{"formula": "δ-TiCu", "case": "+3.6% uniaxial strain along [100]", "xc": "vdW-DF-cx", "average v_F [10⁵ m/s]": 3.987, "strain energy [meV per atom]": -0.419, "uniaxial stress (tension positive) [GPa]": 0.515}
{"formula": "ScGa2AlO6", "sg": "R3", "case": "R3 order with 46% unlike pairs", "xc": "SevenNet-l3i5 (machine-learned potential)", "mean atomic volume [Å^3/atom]": 10.1}
{"formula": "ordered K0.5Li0.5O4I", "sg": "#166", "xc": "GLLB-SC", "computed bandgap energy [eV]": 4.84}
{"formula": "PbTa4C4Sn", "sg": "#156", "xc": "MACE-MPA-0 (machine-learned potential)", "frequency of the lowest Γ-point optical mode (negative values denote imaginary frequencies) [cm^-1]": 25.16}
{"formula": "ordered Ba0.5Ca0.5TiO3", "sg": "#25", "case": "+1.5% uniaxial strain along [010]", "xc": "DFT (r2SCAN)", "mean atomic volume [Å^3/atom]": 12.4}
{"formula": "SnSe", "case": "isolated sheet, on the lattice of GeSe", "xc": "hybrid DFT (HSE06)", "computed min. direct gap [eV]": 1.700}
{"formula": "ZrSi3C2Ge2", "sg": "#156", "xc": "rSCAN", "remark": "doubtful: it includes the strain energy of another functional's geometry", "formation enthalpy [eV per atom]": 0.14}
{"formula": "CdSe", "sg": "Fm-3m", "xc": "DFT (PBE)", "remark": "doubtful", "N(E) within ~0.2 eV of E_F [states/eV per atom]": 0.173}
{"formula": "Nb3W3Zn4", "sg": "Amm2", "case": "-3.6% biaxial strain in the (010) plane", "xc": "PET-OMat-S (machine-learned potential)", "strain energy [meV per atom]": 45.93, "average in-plane normal stress (+ tensile, − compressive) [GPa]": -13.43}
{"formula": "ordered Ge0.25Si0.75O2", "sg": "#81", "case": "+0.8% biaxial strain in the (001) plane", "xc": "DFT (PBEsol)", "lattice strain perpendicular to the (001) planes [%]": -0.392}
{"formula": "GeSb2SeTe3", "case": "isolated sheet", "xc": "DFT (r2SCAN)", "frequency of the lowest Γ-point optical mode (negative values denote imaginary frequencies) [cm^-1]": 31.50}
{"formula": "MgCu2Se2", "sg": "#115", "case": "-0.5% uniaxial strain along [100]", "xc": "DFT (PBE)", "strain energy [meV per atom]": 0.105, "uniaxial stress (tension positive) [GPa]": -0.291}
{"formula": "Co2Ni3Si10", "sg": "#139", "case": "-2.25% biaxial strain in the (001) plane, other dimensions held", "xc": "DFT (r2SCAN)", "N(E) within ~0.4 eV of E_F [states/eV per atom]": 0.139}
{"formula": "černýite (Cu2CdSnS4)", "case": "+1.2% biaxial strain in the (001) plane", "xc": "SevenNet-l3i5 (machine-learned potential)", "mean atomic volume [Å^3/atom]": 21.9}
{"formula": "TiW3Al2C2", "sg": "#187", "xc": "DFT (PBEsol)", "mean atomic volume [Å^3/atom]": 13.1}
{"formula": "VNbO4", "sg": "#113", "xc": "CHGNet 0.3.0 (machine-learned potential)", "mean atomic volume [Å^3/atom]": 11.6}
{"formula": "NiCu3", "sg": "#65", "case": "at 3 GPa", "xc": "WC", "computed bandgap energy [eV]": 0.00, "measured": "Cu0.75Ni0.25 (alloy, Fm-3m) at ambient pressure: band gap = 0 eV (metallic, no gap)"}
{"formula": "IrNi3Si4", "sg": "Pm", "case": "-0.75% biaxial strain in the (010) plane", "xc": "SevenNet-0 (machine-learned potential)", "mean atomic volume [Å^3/atom]": 12.8}
{"formula": "ordered Cd0.6Zn0.4S0.6Se0.4", "sg": "#160", "case": "-1.5% uniaxial strain along [1-100]", "xc": "mBJ", "hole eff. mass (directional harmonic avg.) [mₑ]": 0.501}
{"formula": "Mo2TaN3", "sg": "#164", "case": "at 1.5 GPa", "xc": "DFT (PBEsol)", "unit-cell parameter a [Å]": 2.862, "lattice parameter c [Å]": 8.463, "calculated density [g/cm^3]": 11.48, "mean nearest-neighbour distance [Å]": 2.165, "mean Ta-site bond distance (CN = 6) [Å]": 2.182}
{"formula": "ZrTi3O8", "sg": "C222", "xc": "HSE03", "computed min. direct gap [eV]": 3.491}
{"formula": "ordered Pb2Hf0.5Zr0.5SnO6", "sg": "#38", "xc": "DFT (r2SCAN)", "computed min. direct gap [eV]": 2.935}
{"formula": "Ruddlesden–Popper K2La2Ti3O10", "xc": "DFT (PBE)", "electron band mass [mₑ]": 0.64}
{"formula": "Zn2SiO4", "sg": "#55", "xc": "SevenNet-l3i5 (machine-learned potential)", "mean atomic volume [Å^3/atom]": 9.5, "measured": "Zn2SiO4 (R-3): volume = 12.52 Å³/atom (diffraction)"}
{"formula": "AgAlTe2", "sg": "#164", "case": "+3% biaxial strain in the (0001) plane, other dimensions held", "xc": "DFT (PBE)", "remark": "without LO-TO splitting", "highest optical phonon frequency at Γ [cm^-1]": 246}
{"formula": "Li2PNbS6", "sg": "#146", "xc": "PBE+D3(BJ)", "electron band mass [mₑ]": 1.36}
{"formula": "ordered Ga0.2Al0.8P", "sg": "#160", "xc": "PET-OMat-S (machine-learned potential)", "elastic tensor component C44 [GPa]": 42.79, "ν_H": 0.251, "Vickers hardness predicted by an empirical model [GPa]": 7.252, "longitudinal wave velocity of the polycrystalline aggregate [km s⁻¹]": 7.394, "transverse wave speed c_T in a polycrystalline solid [km s⁻¹]": 4.262, "θ_D from elastic constants [K]": 511.6}
{"formula": "ordered Ga0.5Al0.5P", "sg": "#160", "case": "R3m order with 38% unlike pairs", "xc": "DFT (PBE)", "formation enthalpy [eV per atom]": -0.52}
{"formula": "LaCeO3", "sg": "#156", "case": "+2.4% biaxial strain in the (0001) plane, other dimensions held", "xc": "DFT (PBEsol)", "max. atomic spin moment m_s [Bohr magnetons]": 0.859, "strain energy [meV per atom]": 16.76, "average in-plane normal stress (+ tensile, − compressive) [GPa]": 7.269}
{"formula": "HfPtS2Se2", "sg": "#6", "case": "-1% uniaxial strain along [010]", "xc": "GW (G0W0@PBE)", "computed min. direct gap [eV]": 1.303}
{"formula": "CoBr2", "sg": "#164", "case": "spins ferromagnetic", "xc": "LDA+U", "remark": "doubtful: the run may have ended in a false, metastable or unconverged electronic or spin state", "max. atomic spin moment m_s [Bohr magnetons]": 2.122, "measured": "CoBr2 (P-3m1): ordered moment = 2.8 μB (for Co, neutron diffraction)"}
{"formula": "YSiGeTaO8", "sg": "#119", "xc": "hybrid DFT (HSE06)", "computed bandgap energy [eV]": 5.07}